* S [P3221], +1.5% biaxial strain in the (0001) plane, other dimensions held: HSE06@PBE calculated minimum vertical band gap 3.179 eV
* MnS [P63/mmc]: r2SCAN calculated minimum vertical band gap 1.159 eV
* ZnO [F-43m]: HSE06 calculated minimum vertical band gap 2.375 eV [experiment: band gap = 3.27 eV (zinc blende)]
* HfSnS2Se2 [P3m1], -4.5% biaxial strain parallel to (0001): PBEsol0 calculated minimum vertical band gap 2.436 eV
* CaMg2Bi2 [P-3m1]: HSE06@PBE calculated minimum vertical band gap 1.134 eV
* ordered CdS0.5Se0.5, ultrathin sheet: PBE calculated minimum vertical band gap 1.603 eV
* CdHgPCl [Pmm2], +2.4% biaxial strain parallel to (010), zero out-of-plane strain: HSE06@PBE calculated minimum vertical band gap 1.867 eV
* InGaAlN3 [Imm2]: LDA (VWN) calculated minimum vertical band gap 0.948 eV
* ordered W0.25Mo0.75S2 [Imm2], uniaxially strained by -2% along [001]: r2SCAN+D3(BJ) calculated minimum vertical band gap 1.690 eV
* BrF3 [Cmc2_1], uniaxially strained by +1% along [001]: HSE06@PBE calculated minimum vertical band gap 4.285 eV
* high quartz (SiO2), -3.6% biaxial strain parallel to (11-20): PBEsol calculated minimum vertical band gap 5.826 eV [experiment: unstrained SiO2 (P42/mnm): optical gap = 8.75 eV (single crystal, 290 K, optical absorption threshold)]
* KLaHf2O6 [Fm-3m]: mBJ calculated minimum vertical band gap 2.592 eV
* ordered In0.5Ga0.5Se, ultrathin sheet: SCAN calculated minimum vertical band gap 1.796 eV
* alpha-Si3N4, +0.8% biaxial strain parallel to (11-20): HSE06@PBE calculated minimum vertical band gap 6.182 eV [experiment: unstrained Si3N4 (P31c): optical gap = 5.6 eV (powder, diffuse reflectance edge)]
* ordered AgTa0.5Nb0.5O3 [R-3]: rSCAN calculated minimum vertical band gap 1.912 eV
* Sr2ZrTiO6 [Fm-3m]: HSE06 calculated minimum vertical band gap 3.962 eV